Simulation summary

[r²SCAN] rhombohedral Li4MgO3 (#166): self-trapping energy for holes = 0.54 eV, single-particle level of the hole polaron measured from the VBM = 1.69 eV
[r²SCAN] CdInO(BO3) (Pnma): total magnetic moment per atom = 0.00 μB/atom
[GGA-PBEsol] tetragonal Nb2N3 (#115): atomic volume = 10.1 Å³/atom
[r²SCAN] hexagonal RbNaY2O4 (#194): density ρ = 4.70 g/cm³, energy of cohesion = 5.64 eV per atom
[r²SCAN] orthorhombic K3Sr2Ca2Bi3F20 (010) surface (#35), another cut of the same face (remark: may be polar): surface energy γ = 1.24 J m⁻²
[r²SCAN] orthorhombic CaIrAl2 (#63): mean energy for a set of vacant lattice sites = 2.06 eV
[r²SCAN] Zr (P6/mmm), no spin: atomic volume = 23.1 Å³/atom [expt.: Zr (Im-3m): volume = 23.72 Å³/atom (diffraction)]
[r²SCAN] tetragonal Ta3Mn3N (#109): density ρ = 12.50 g/cm³, decomposition energy (negative if stable) = -24 meV/atom, energy of cohesion = 5.98 eV per atom, total DOS at the Fermi energy = 0.41 per eV per atom